| formula | space group | system | lab value | method | remark | result |
|---|---|---|---|---|---|---|
| CrN | P6_3/mmc, No. 194 | - | CrN (face centred cubic, Fm-3m): formation enthalpy = -0.648 eV/atom | PET-OMat-S (machine-learned potential) | - | ΔE_f -0.60 eV per atom |
| ordered HgS0.6Se0.4 | R3m, No. 160 | - | - | r2SCAN+SOC | doubtful: it includes the strain energy of another functional's geometry | ΔE_f -0.22 eV per atom |
| Sn2As2O7 | P21/c | on the lattice of Sn2P2O7 | - | HSE06@PBE | - | calculated smallest direct gap 3.024 eV |
| SnSe | - | sheet | - | PET-OMat-S (machine-learned potential) | - | lowest q = 0 optical phonon frequency ν_opt (minus sign if imaginary) 43.51 cm⁻¹ |
| Sr2PbTiO6 | P4mm | -0.5% uniaxial strain along [100] | - | PBE | - | calculated energy band gap 0.85 eV |
| ordered W0.5Mo0.5Te2 | P-6m2, No. 187 | - | - | rev-vdW-DF2 | - | electron effective mass m* 0.46 m_0 |
| MgZnO2 | Fmm2 | - | MgZnO2 (alloy, P63mc): band gap = 4.5 eV (film) | HSE06@PBE | - | calculated smallest direct gap 3.605 eV |
| WV | I4_1/amd, No. 141 | biaxially strained by -3% in the (001) plane | - | PBEsol | - | a-axis length 5.951 Å; c-axis length 6.310 Å; theoretical density 13.96 g cm⁻³; ⟨d_NN⟩ 2.630 Å; shortest W nearest-neighbour distance 2.630 Å; distance from W to its farthest first-shell neighbor 2.630 Å |